KF [Fm-3m] (at 15 GPa) was studied in DFT-PBEsol, where its Poisson's ratio (Hill average) equals 0.392. As measured, KF (rock salt, Fm-3m) at ambient pressure has a Poisson's ratio of 0.275 (295 K, Hill average of single-crystal constants, ultrasonic pulse).
Within DFT-PBE, ordered Mg$_{0.5}$Zn$_{0.5}$Se [R-3m] is found to have a Poisson's ratio (Hill average) of 0.236, a longitudinal speed of sound in a polycrystal of 4.974 km/s, a transverse speed of sound in a polycrystal of 2.923 km/s and an elastic Debye temperature of 352.3 K.
Within DFT-PBEsol, zinc-blende CdTe [F-43m] (uniaxial [001] strain of -1.5%) is found to have a Poisson's ratio (Hill average) of 0.351, a longitudinal speed of sound in a polycrystal of 3.238 km/s, a transverse speed of sound in a polycrystal of 1.552 km/s and an elastic Debye temperature of 160.0 K. In experiments on unstrained CdTe (F-43m), the Poisson's ratio is 0.4. In experiments on unstrained CdTe (sphalerite, F-43m), the Debye temperature is 158 K (best fit to thermal property data). In experiments on unstrained CdTe (zincblende, F-43m), the longitudinal speed of sound is 3.4 km/s (300 K) and the transverse speed of sound is 1.7 km/s (300 K).
zinc-blende GaAs [F-43m] was studied in DFT-PBEsol, where its Poisson's ratio (Hill average) equals 0.246, its Vickers hardness (empirical estimate) equals 6.495 GPa, its longitudinal speed of sound in a polycrystal equals 4.913 km/s, its transverse speed of sound in a polycrystal equals 2.850 km/s and its elastic Debye temperature equals 332.7 K. When it is measured, the Poisson's ratio is 0.24, the microindentation hardness is 721 kgf/mm² (zinc blende, 20 g load, PMT-3 microhardness tester), the longitudinal speed of sound is 5.2 km/s (cubic), the transverse speed of sound is 3.35 km/s (single crystal, 300 K, piezoelectrically active shear mode) and the Debye temperature is 360 K (effective value at 300 K).
Within DFT-PBEsol, Nowotny–Juza LiZnN is found to have a Poisson's ratio (Hill average) of 0.204, a longitudinal speed of sound in a polycrystal of 7.076 km/s, a transverse speed of sound in a polycrystal of 4.314 km/s and an elastic Debye temperature of 668.4 K.
Within DFT-PBEsol, AlN [F-43m] is found to have a Poisson's ratio (Hill average) of 0.253, a longitudinal speed of sound in a polycrystal of 10.54 km/s, a transverse speed of sound in a polycrystal of 6.061 km/s and an elastic Debye temperature of 915.2 K. Experimentally, AlN (P63mc) has a transverse speed of sound of 6.27 km/s (typical polycrystalline ceramic, density 3.23 g/cm3) and a Debye temperature of 988 K (300 K). Experimentally, AlN (hexagonal, P63mc) has a Poisson's ratio of 0.25 (ceramic). Experimentally, AlN (wurtzite, P63mc) has a longitudinal speed of sound of 10.127 km/s.
rock-salt RbBr [Fm-3m] (P = 3 GPa) was studied in DFT-PBE, where its Poisson's ratio (Hill average) equals 0.357. In the lab, RbBr (Fm-3m) at ambient pressure shows a Poisson's ratio of 0.29 (polycrystal, 298 K).
Within PET-OMAD-S (machine-learned potential), antifluorite Na2S [Fm-3m] is found to have a Poisson's ratio (Hill average) of 0.262, a longitudinal speed of sound in a polycrystal of 5.129 km/s, a transverse speed of sound in a polycrystal of 2.912 km/s and an elastic Debye temperature of 339.1 K.
Within DFT (LDA), rock-salt PbTe [Fm-3m] is found to have a Poisson's ratio (Hill average) of 0.255, a longitudinal speed of sound in a polycrystal of 3.231 km/s, a transverse speed of sound in a polycrystal of 1.852 km/s and an elastic Debye temperature of 191.6 K. In the lab, it shows a Poisson's ratio of 0.256 (isotropic average of measured elastic constants), a longitudinal speed of sound of 2900 m/s, or 2.9 km/s (NaCl type), a transverse speed of sound of 1600 m/s, or 1.6 km/s (NaCl type) and a Debye temperature of 136 K (from elastic constants, ultrasonic wave velocity).
B2 RhAl [Pm-3m] was studied in PET-OMAD-S (machine-learned potential), where its Poisson's ratio (Hill average) equals 0.278, its longitudinal speed of sound in a polycrystal equals 6.257 km/s, its transverse speed of sound in a polycrystal equals 3.469 km/s and its elastic Debye temperature equals 488.1 K.
Within DFT-PBE, perovskite KZnF$_{3}$ is found to have a Poisson's ratio (Hill average) of 0.299, a longitudinal speed of sound in a polycrystal of 5.497 km/s, a transverse speed of sound in a polycrystal of 2.945 km/s and an elastic Debye temperature of 406.2 K. Measurements on it find a Poisson's ratio of 0.289 (perovskite, 295 K, Hill average of measured single-crystal constants, ultrasonic pulse), a longitudinal speed of sound of 5.733 km/s (cubic perovskite, 295 K, isotropic Hill average of measured single-crystal elastic constants, ultrasonic pulse), a transverse speed of sound of 3.121 km/s (cubic perovskite, 295 K, isotropic Hill average of measured single-crystal elastic constants, ultrasonic pulse) and a Debye temperature of 437.3 K (perovskite, 295 K, from elastic constants, Hill average of measured single-crystal constants, ultrasonic pulse).
rock-salt SrO [Fm-3m] was studied in PET-OMAD-S (machine-learned potential), where its Poisson's ratio (Hill average) equals 0.239, its longitudinal speed of sound in a polycrystal equals 5.641 km/s, its transverse speed of sound in a polycrystal equals 3.304 km/s and its elastic Debye temperature equals 425.7 K. In the lab, it shows a Poisson's ratio of 0.21 (cubic, polycrystal, 293 K), a longitudinal speed of sound of 5.761 km/s (240 K, Hill average of single-crystal elastic constants), a transverse speed of sound of 3.43 km/s (rock salt, single crystal, 300 K, Hill average from single-crystal constants, ultrasonic pulse) and a Debye temperature of 437.8 K (rock salt, 298 K, from elastic constants, Hill average of single-crystal elastic constants, ultrasonic pulse).
Within DFT-PBEsol, rock-salt NaBr [Fm-3m] is found to have a Poisson's ratio (Hill average) of 0.263, a longitudinal speed of sound in a polycrystal of 3.400 km/s, a transverse speed of sound in a polycrystal of 1.929 km/s and an elastic Debye temperature of 215.4 K. In experiments on it, the Poisson's ratio is 0.27 (single crystal, 300 K, isotropic average of handbook single-crystal elastic constants), the longitudinal speed of sound is 3.28 km/s (at 298 K), the transverse speed of sound is 1.885 km/s (298 K) and the Debye temperature is 225 K (measured at about half the Debye temperature).
Within DFT-PBEsol, cubic BSb is found to have a Poisson's ratio (Hill average) of 0.182, a Vickers hardness (empirical estimate) of 12.96 GPa, a longitudinal speed of sound in a polycrystal of 5.995 km/s, a transverse speed of sound in a polycrystal of 3.738 km/s and an elastic Debye temperature of 468.6 K.
galena (PbS) [Fm-3m] was studied in DFT-PBEsol, where its Poisson's ratio (Hill average) equals 0.268, its longitudinal speed of sound in a polycrystal equals 3.668 km/s, its transverse speed of sound in a polycrystal equals 2.064 km/s and its elastic Debye temperature equals 231.7 K. When it is measured, the Poisson's ratio is 0.27 (polycrystal, PECS sintered), the longitudinal speed of sound is 3.75 km/s (298 K), the transverse speed of sound is 1910 m/s (NaCl type) and the Debye temperature is 229 K (from elastic constants).
BeZnS2 [P-4m2] (+0.5% uniaxial strain along [100]) was studied in DFT-PBEsol, where its Poisson's ratio (Hill average) equals 0.274, its longitudinal speed of sound in a polycrystal equals 6.564 km/s, its transverse speed of sound in a polycrystal equals 3.663 km/s and its elastic Debye temperature equals 476.1 K.